Calculated properties

Q: What does PBE0@PBE give for a (110)-oriented surface of zircon (ZrSiO4) (9.4 Å film)?
A: The E_vac − E_VBM is 9.5 eV.

Task: estimate the PBEsol result for a (100)-oriented surface of VO2(R) (9.2 Å film).
Answer: average DOS within approximately ±0.2 eV of the Fermi level 0.420 states/eV per atom, spin polarisation of the electronic states near the Fermi level 91.48 % and highest spin magnetic moment among all atomic sites 1.318 Bohr magnetons

Task: estimate the MACE-MPA-0 (machine-learned potential) result for neutral antisite In on the Ga sublattice (In_{Ga}) in monoclinic In2GaAlN4 (Pm, monoclinic) (32-atom cell, from the pure elements).
Answer: ΔEf 1.3 eV

Q: What does LDA give for a (001)-oriented surface of karrooite (MgTi2O5) (5.1 Å film) (remark: doubtful: it includes the strain energy of another functional's geometry)?
A: The surface formation energy is 1.7 J/m2.

Task: estimate the PBE result for Sn substituting for Ti in a sheet of TiCl3 (1 in 8).
Answer: lattice constant a 6.290 Å, separation of the outermost nuclei along the surface normal 2.869 Å, average bond length at the dopant site (6 nearest neighbors) 2.762 Å and areal strain based on area per atom 5.124 %

Q: What does MACE-MPA-0 (machine-learned potential) give for P on the O site (P_{O}) (4-fold site) in tetragonal Sr2HfTiO6 (I4/m, tetragonal) (1 in 24)?
A: The substitutional energy is 7.3 eV.

Q: What does HSE06 give for the (0001) surface of trigonal Te (P3121) (15.9 Å film)?
A: The work function Φ is 4.6 eV.
As measured, Te (A8, P3121) has a work function of 4.76 eV (photoelectric).

Task: estimate the LAK result for a (001)-oriented surface of naquite (FeSi) (8.8 Å film) (remark: doubtful: it includes the strain energy of another functional's geometry).
Answer: surface formation energy 2.6 J/m2

Q: What does PET-OMat-S+D3(BJ) (machine-learned potential) give for monoclinic AlSe (C2/m, monoclinic)?
A: The volume is 26 Å³/atom.

Q: What does PBEsol give for neutral interstitial Si (Si_{i}) in tetragonal LaPt2Si2 (I4/mmm, tetragonal) (25-atom cell)?
A: The maximum displacement of a host atom from its unrelaxed position is 0.476 Å.

Q: What does PBE0 give for Si substituting for C (site 1 of 2) in graphite (C) (P63/mmc) (1 in 36) (remark: doubtful: the k-points may have missed a band edge, or a crossing of bands)?
A: The calculated largest energy gap near the Fermi level is 0.716 eV and the calculated HOMO-LUMO energy gap ΔEHL is 0.716 eV.
As measured, undoped C (graphite, P63/mmc) has a band gap of 0.0 eV (0 K).

Q: What does GW (G0W0@PBE) give for hexagonal Ba2SrCl6 (P-62m, hexagonal)?
A: The calculated energy gap is 6.5 eV.

Q: What does PBEsol give for the monoclinic RuVO4(010) surface (P21/c, monoclinic) (9.5 Å film)?
A: The surface formation energy is 1.0 J/m2.

Q: What does LDA give for a neutral Na vacancy in NaAg2 (Fd-3m) (24-atom cell, Na-rich) (remark: doubtful: it includes the strain energy of another functional's geometry)?
A: The ΔEf is 1.6 eV.

Task: estimate the PBE result for the delafossite AgAlO2(11-20) surface (R-3m, rhombohedral) (7.3 Å film).
Answer: average nearest-neighbor distance 1.912 Å, z_max − z_min of the slab's atomic positions 6.076 Å and shortest interatomic distance 1.786 Å

Q: What does HSE06@PBE give for the wurtzite CdTe(10-10) surface (P63mc, hexagonal) (8.1 Å film)?
A: The E_vac − E_VBM is 5.8 eV.
When CdTe (F-43m) is measured, the ionisation energy is 5.8 eV.

Task: estimate the PBEsol result for the monoclinic In2GaAlAs4(010) surface (Cm, monoclinic) (10.4 Å film).
Answer: electron affinity (EA) 4.2 eV

Q: What does r²SCAN give for neutral antisite Zr on the Ta sublattice (Zr_{Ta}) (site 3 of 3) in monoclinic Zr2Ta5C7 (C2/m, monoclinic) (28-atom cell)?
A: The average DOS within approximately ±0.4 eV of the Fermi level is 0.275 states/eV per atom.

Q: What does PBEsol give for monoclinic InGa2Al3P6 (Cm, monoclinic)?
A: The ε∞ (isotropic average) is 9.440.

Task: estimate the LDA result for the (10-10) surface of hcp Zn (P63/mmc) (11.3 Å film).
Answer: work function Φ 4.3 eV
Experiment gives Zn (P63/mmc) a work function of 4.26 eV.

Task: estimate the PBE result for the alpha-GaN(10-10) surface (8.3 Å film).
Answer: electron affinity (EA) 4.0 eV
Measurements on it find an electron affinity of 4.06 eV ((10-10) face, scanning tunnelling spectroscopy in vacuum).

Q: What does r²SCAN give for Li on the Zn site (Li_{Zn}) in rhombohedral ordered Mg0.5Zn0.5O (R-3m, rhombohedral) (1 in 8)?
A: The calculated largest energy gap near the Fermi level is 3.236 eV and the calculated HOMO-LUMO energy gap ΔEHL is 0.000 eV.
In experiments on Mg0.5Zn0.5O (alloy), the band gap is 4.5 eV (film, metastable solid solution).

Task: estimate the revPBE+D3(BJ) result for a 2D sheet of tetragonal BiOI (1 layer).
Answer: E_vac − E_VBM 6.5 eV

Task: estimate the LDA result for tetragonal Ca2VTaO6 (P4/mmm, tetragonal).
Answer: magnetic moment 0.2 Bohr magnetons per atom

Task: estimate the PET-OMAD-S (machine-learned potential) result for orthorhombic Au2In4AgSn3 (Amm2, orthorhombic) (remark: doubtful: the cell and its end members may not have kept one structure).
Answer: enthalpy of mixing ΔH_mix from the Fmm2 end members AuIn2Sn2 and AuIn2Ag2 33.42 meV/atom

Task: estimate the r²SCAN+rVV10 result for tetragonal ordered Ge0.5Si2.5N4 (I-4, tetragonal).
Answer: calculated largest energy gap near the Fermi level 4.230 eV and calculated HOMO-LUMO energy gap ΔEHL 4.230 eV

Q: What does PET-OMat-S (machine-learned potential) give for Ga on the Mg site (Ga_{Mg}) in rhombohedral MgIn2Se4 (R-3m, rhombohedral) (1 in 4) (remark: doubtful: it includes the strain energy of another functional's geometry)?
A: The substitutional energy is 1.8 eV.

Task: estimate the LAK result for monoclinic WMo3Te5Se3 (Pm, monoclinic) (remark: doubtful).
Answer: conduction-band effective mass 0.58 m0

Task: estimate the HSE06 result for neutral antisite S on the W sublattice (S_{W}) in a sheet of WS2 (36-atom cell).
Answer: calculated HOMO-LUMO energy gap ΔEHL 0.874 eV

Q: What does rSCAN give for a 2D sheet of 4H-SnS2 (P63mc, hexagonal) (5 layers) (remark: doubtful)?
A: The electron affinity (EA) is 5.4 eV.
When SnS2 (P-3m1) is measured, the electron affinity is 4.16 eV (single crystal, 300 K, slight surface contamination, possible band bending, XPS and IPES).

Task: estimate the HSE06 result for the (11-20) surface of TiSiC2 (P3m1) (8.1 Å film).
Answer: electron affinity (EA) 2.9 eV

Task: estimate the PBE result for HfTi2Ni3Sn3 (Imm2).
Answer: direction-averaged hole mass mh (harmonic mean) 0.812 m0